Simulation summary

Ta2MoO8 (Cmm2) / optB88-vdW / mean electron effective mass 0.63 electron masses
ordered W0.25Mo0.75P1.5Sb0.5 (Cm) / PBEsol / density of states within about 0.4 eV of the Fermi level 0.222 states/eV per atom
Co2B (I4/mcm), under uniaxial strain of +1% in the [110] direction, other dimensions fixed / HSE06 / calculated band gap 0.00 eV [observed: unstrained Co2B (I4/mcm): band gap = 0 eV (a metal, no gap)]
Zr2WAl (P4/mmm), on the lattice of Ti2WAl / PET-MAD-S 1.6 (machine-learned potential) / elastic constant C44 77.23 GPa / Poisson's ratio (Hill average) 0.377 / longitudinal speed of sound in a polycrystal 5.271 km/s / transverse speed of sound in a polycrystal 2.343 km/s / elastic Debye temperature 311.9 K
HfTaSeTe3 (Pm), +1% (001) biaxial strain / r2SCAN+rVV10 / volume 27.9 Å³ per atom
PdNb2Te6 (C2/m), uniaxial strain ε = -4.5% along [010] / HSE06 / density of states within about 0.2 eV of the Fermi level 0.155 states/eV per atom
C6H8Br4Hg2N2 (P-1), on the lattice of C6H8Cl4Hg2N2 / DD-RSH-CAM / calculated smallest direct gap 4.959 eV
TaNbSe (P4mm) / rVV10 / bulk modulus 78 GPa
La2YAlO6 (R-3) / SevenNet-0 (machine-learned potential) / bulk modulus 132 GPa
LaRuC2 (P41) / r2SCAN / density of states within about 0.4 eV of the Fermi level 0.500 states/eV per atom
MnNi5Ga6 (Immm), -2% biaxial strain in the (001) plane / PET-OMat-S (machine-learned potential) (remark: not the ground state) / volume 12.2 Å³ per atom
HfSi5N8 (I-4) / vdW-DF3-opt2 (remark: doubtful) / hole mass (harmonic mean over directions) 2.071 m_e
AlBrI2 (P-1), at p = 2 GPa / HSE06+D3 / calculated band gap 3.74 eV
hexagonal Mn3Ge, uniaxial strain ε = +1.5% along [0001] / LDA+SOC / calculated band gap 0.00 eV [observed: unstrained Mn3Ge (phase not stated): band gap = 0 eV (a metal, no gap)]
FeNiAs (P-62m) / LDA / density of states within about 0.2 eV of the Fermi level 0.783 states/eV per atom / spin polarisation near the Fermi level -68.27 % / largest spin moment on one atom 1.420 μB
HfZr2NiSi4 (Pm), -2.25% biaxial strain in (010), no Poisson relaxation / MS2 / density of states within about 0.2 eV of the Fermi level 0.477 states/eV per atom
pyrochlore Y2V2O7 / PBEsol / net magnetic moment 0.18 μB per atom
ordered BaSn0.75Ge2.25 (Cm), uniaxial strain ε = +0.8% along [001] / HSE03 / calculated band gap 0.00 eV
MgTiF6 (P-31c) / PET-MAD-S 1.6 (machine-learned potential) / formation energy -3.77 eV per atom
TaNbO5 (Pm) / GW (G0W0 from PBE) / calculated smallest direct gap 3.662 eV
DyNiSb (F-43m) / PBEsol / lattice constant a 6.272 Å / density 9.232 g/cm³ / mean distance to the nearest neighbour 2.716 Å [observed: a = 6.308 Å (diffraction)]
C3H12GaN (R3m), at p = 8 GPa / LDA (remark: doubtful) / hole mass (harmonic mean over directions) 0.844 m_e
orthorhombic perovskite SrSnO3 (Pnma), +5.4% shear deformation between [001] and [010] / HSE06 / mean distance to the nearest neighbour 2.142 Å / shortest distance from Sn to its first shell of neighbours 2.047 Å / longest distance from Sn to its first shell of neighbours 2.071 Å
MgAg2ZrSe4 (I-4), +1.2% biaxial strain in the (001) plane / HSE06 / mean electron effective mass 0.69 electron masses
V2Rh3 (I4/mmm) / MS0 / density of states within about 0.2 eV of the Fermi level 1.151 states/eV per atom
GaBr2 (C2/m) / r2SCAN+rVV10 / mean electron effective mass 0.40 electron masses
CsCdCO3H (P-6m2) / SevenNet-0+D3(BJ) (machine-learned potential) (remark: doubtful: it relaxed to a cell whose proportions differ from the given one's by over 8%) / lowest optical phonon at the zone centre (negative if imaginary) -194.4 cm⁻¹
C16H8N2 (P-1), at 3 GPa / PET-OMat-S+D3(BJ) (machine-learned potential) / volume 8.8 Å³ per atom [observed: C16H8N2 (P-1) at ambient pressure: volume = 10.40 Å³/atom (293 K, diffraction)]
MgHg2Te3 (Cc) / r2SCAN / lattice constant a 8.001 Å / lattice constant b 13.85 Å / lattice constant c 8.025 Å / density 6.408 g/cm³ / mean distance to the nearest neighbour 2.812 Å / β of the conventional cell 109.6 °
WFe2Ni5 (I4/mmm) / SCAN+rVV10 / density of states within about 0.2 eV of the Fermi level 0.631 states/eV per atom / spin polarisation near the Fermi level -50.73 % / largest spin moment on one atom 2.640 μB
Ta3Co5 (Cmmm), at p = 4 GPa / PBEsol / density of states within about 0.2 eV of the Fermi level 0.909 states/eV per atom
Mg2Hg3Zn2Se7 (R3m) / BLYP (remark: doubtful: it includes the strain energy of another functional's geometry) / formation energy -0.74 eV per atom